DFT results

With r²SCAN, we obtain for LaH2F in P6/mmm, hexagonal ([11-20] axis strained uniaxially by -2%) (remark: without LO-TO splitting) a top optical phonon of 1178 cm⁻¹.
With PBEsol, we obtain for TaNbP2 in P-6m2 (at 3 GPa) a density of states at the Fermi level of 0.618 states/eV per atom and a mean Fermi velocity of 3.442 10⁵ m/s.
Calculations on HfTi2NbO8 in Imm2, orthorhombic with PBEsol yield a net moment of 0.05 μB per atom.
Experimentally, ZrS2 (P-3m1) has a bulk modulus of 32.7 GPa (powder, synchrotron XRD without pressure medium). Calculations on ZrS2 in P-3m1 with vdW-DF-cx yield a bulk modulus of 41 GPa.
In the lab, CoFe (Pm-3m) shows a volume of 11.66 Å³/atom (diffraction). Calculations on CoFe in R-3m, rhombohedral with PBEsol yield a volume of 10.7 Å³ per atom.
Calculations on BaCaZr2O6 in Amm2, orthorhombic with SevenNet-l3i5 (machine-learned potential) (remark: without LO-TO splitting) yield a top optical phonon of 738 cm⁻¹.
Calculations on Ga2PF in R3m, rhombohedral with PET-MAD-S 1.6 (machine-learned potential) (remark: doubtful: it includes the strain energy of another functional's geometry) yield an energy of formation of -1.06 eV per atom.
With PET-OMat-S (machine-learned potential), we obtain for CdZn3S4 in P3m1, trigonal an energy of formation of -0.75 eV per atom.
Calculations on NbTiO4 in P4/mmm, tetragonal with SCAN (remark: doubtful: it includes the strain energy of another functional's geometry) yield an energy of formation of -2.94 eV per atom.
With GFN1-xTB (tight binding), we obtain for Ga4PAs3 in Pmm2, orthorhombic a shear modulus (Hill average) of 29.53 GPa, a Young's modulus (Hill average) of 76.10 GPa, a Poisson's ratio (Hill average) of 0.288, a Vickers hardness (empirical estimate) of 4.459 GPa, a longitudinal speed of sound in a polycrystal of 4.601 km/s and a transverse speed of sound in a polycrystal of 2.508 km/s.
Calculations on Bi2FeAlO6 in Pmm2, orthorhombic (biaxial ε_∥ = +1%, (001) plane) with LDA (remark: not the ground state; doubtful) yield a mean electron mass of 2.06 electron masses.
Calculations on LuTaO4 in Imm2, orthorhombic with r²SCAN yield an energy of formation of -3.42 eV per atom.
Calculations on InB2N2As in Cm, monoclinic with PBEsol yield a density of 4.114 g/cm³, a mean distance to the nearest neighbour of 1.586 Å, a lattice constant a of 15.73 Å, a lattice constant b of 3.088 Å, a lattice constant c of 9.898 Å and a β of the conventional cell of 126.5 °.
With PBE+D3(BJ), we obtain for PdPbBi in I4mm (+0.5% biaxial strain in the (001) plane) a strain normal to the (001) plane of -0.490 %.
Calculations on PtPdNi2 in I4/mmm, tetragonal with WC yield a net moment of 0.54 μB per atom.
Calculations on TaNbSe5 in Pmm2, orthorhombic with MACE-MPA-0 (machine-learned potential) yield an energy of formation of -0.38 eV per atom.
With PBEsol, we obtain for RhCo in Pm-3m, cubic a density of states within about 0.2 eV of the Fermi level of 1.512 states/eV per atom, a mean Fermi velocity of 2.911 10⁵ m/s, a spin polarisation near the Fermi level of -82.01 % and a largest spin moment on one atom of 2.176 μB.
With LDA, we obtain for C40 WAl2 a volume of 14.8 Å³ per atom.
Calculations on InGaAlN3 in Cm, monoclinic (biaxial ε_∥ = +1.2%, (010) plane) with revPBE yield a mean electron mass of 0.15 electron masses.
Experimentally, unstrained NbP (tetragonal, I41md) has a density of 6.54 g/cm³ (theoretical density). Experimentally, unstrained NbP (β, NbAs type, I41md) has a = 3.334, c = 11.378 Å. With PBEsol, we obtain for NbP in I41md (-3% biaxial strain in the (001) plane) a lattice constant a of 3.220 Å, a lattice constant c of 11.66 Å, a density of 6.811 g/cm³, a mean distance to the nearest neighbour of 2.486 Å, a shortest distance from P to its first shell of neighbours of 2.486 Å and a longest distance from P to its first shell of neighbours of 2.503 Å.
With PBEsol, we obtain for GaAlO3 in R3c, rhombohedral an energy relative to the R-3 order of 0.134 meV/atom.
With SevenNet-l3i5 (machine-learned potential), we obtain for Ti3Nb3Al2C4 in P-3m1, trigonal (biaxial ε_∥ = -3%, (10-10) plane) a volume of 12.8 Å³ per atom.
With PET-OMat-S (machine-learned potential), we obtain for Al3P2As in P3m1, trigonal a shear modulus (Hill average) of 44.24 GPa, a Young's modulus (Hill average) of 111.3 GPa, an elastic constant C11 of 143.8 GPa, an elastic constant C12 of 47.41 GPa, an elastic constant C13 of 38.44 GPa and an elastic constant C33 of 153.4 GPa.
Measurements on unstrained PbSnO3 (Fd-3m) find a band gap of 2.8 eV (powder, UV-vis diffuse reflectance). With PBEsol, we obtain for PbSnO3 in Amm2, orthorhombic (biaxial ε_∥ = +2.25%, (010) plane) a calculated smallest direct gap of 1.632 eV.
With MACE-MPA-0 (machine-learned potential), we obtain for K2MgZrO4 in F-43m an energy of formation of -2.43 eV per atom.
Measurements on BiFeO3 (perovskite) find a saturation moment per atom of 0.01 μB (in a saturating field, 5 K, weak ferromagnetism of canted antiferromagnet, epitaxial film, SQUID magnetometry). With TPSS, we obtain for BiFeO3 in R3m, rhombohedral a net moment of 0.96 μB per atom.
With PBEsol, we obtain for Ba3HfZr2O9 in Cmmm, orthorhombic an energy of formation of -3.46 eV per atom.
Calculations on K2CuSb in Cmcm, orthorhombic (biaxial ε_∥ = +2%, (001) plane) with PBE yield a mean electron mass of 0.24 electron masses.
With r²SCAN, we obtain for CrCuSeTe in P3m1 a density of states within about 0.2 eV of the Fermi level of 0.204 states/eV per atom, a mean Fermi velocity of 3.530 10⁵ m/s, a spin polarisation near the Fermi level of 70.31 % and a largest spin moment on one atom of 3.295 μB.
Calculations on GeSi7 in R3m (-1.6% biaxial strain in the (0001) plane) with PET-OMat-S (machine-learned potential) yield a volume of 20.2 Å³ per atom.
Calculations on a sheet of CuAlI4 with PBE yield a lattice constant a of 4.054 Å, a lattice constant b of 7.087 Å, a mean distance to the nearest neighbour of 2.781 Å, a height between the outermost atoms of 3.329 Å, a shortest distance from Al to its first shell of neighbours of 2.726 Å and a longest distance from Al to its first shell of neighbours of 2.840 Å.
Calculations on NaLaHfTiO6 in F-43m, cubic with HSE06 yield a calculated band gap of 3.90 eV.